Crystal	Symmetry	Method	Volume [Å³ per atom]	experimental value
Ga5C4	P-1	r²SCAN	24	-
Al2RhO5	P-1	r²SCAN	10	-
cobalt tin silicide (Co$_3$SnSi)	P4/nmm	r²SCAN	14	-
NbPt3Si	P4/mmm	r²SCAN	16	-
GaMnZnCuO$_4$	I$\bar{4}$	HSEsol	12	-
ZrTi$_2$Co intermetallic	Pnma	r²SCAN	17	-
B20 cobalt monosilicide	P2$_1$3	revTPSS	10	-
zinc tin tungsten selenide (ZnSnWSe$_5$)	P1	r²SCAN+rVV10	24	-
perovskite-type Rh$_3$HoB	-	r²SCAN	14	volume 14.40 Å³/atom (diffraction)
defect pyrochlore sodium metaantimonate	-	r²SCAN	14	volume 13.27 Å³/atom (diffraction)
hafnium ruthenium telluride (HfRu$_2$Te$_6$)	Pnnm	r²SCAN+rVV10	25	-
B4C	Cmc21	r²SCAN	7	-
niobium sulfide (Nb$_3$S$_4$)	P6$_3$/m	r²SCAN+rVV10	19	-
SiS$_3$	P$\bar{1}$	r²SCAN+rVV10	25	-
tungsten molybdenum nitride (WMoN$_4$)	P1	r²SCAN	15	-
LiBa$_4$OsO$_{10}$B$_2$	I$\bar{4}$2m	r²SCAN	14	-
TiMn$_2$Rh intermetallic	I4/mmm	r²SCAN	14	-
Ag5BiSeS3	P21	r²SCAN+rVV10	20	-
RuS$_2$ (ruthenium(IV) sulfide)	Pnnm	r²SCAN	15	RuS2 (Pa-3): volume 14.72 Å³/atom (diffraction)
CoPd5Si3	Amm2	r²SCAN	14	-
Zn3InN3	P2/m	r²SCAN	13	-
Tl4O(CO3)	P21	r²SCAN	21	-
HgGeMoBr$_6$	P$\bar{1}$	r²SCAN+rVV10	31	-
manganese ruthenium silicide (MnRu$_3$Si$_4$)	Im$\bar{3}$m	r²SCAN	12	-
YCrNbO7	P-1	r²SCAN+rVV10	14	-
barium cobalt niobium nitride (BaCo$_2$NbN$_3$)	I4/mmm	r²SCAN	14	-
lanthanum chromium boride (La$_2$Cr$_2$B$_3$)	C2/m	r²SCAN	18	-
CuSc2O4	P21/c	r²SCAN	11	-
vanadium tungsten oxide (V$_2$W$_2$O$_9$)	R$\bar{3}$c	HSE06	11	-
niobium nickel phosphide (Nb$_2$Ni$_3$P$_4$)	P$\bar{3}$m1	r²SCAN	14	-
lutetium zirconium oxide (Lu$_2$ZrO$_5$)	P2$_1$/c	r²SCAN	13	-
thorium cadmium arsenide (Th$_5$CdAs$_4$)	R$\bar{3}$m	r²SCAN+rVV10	28	-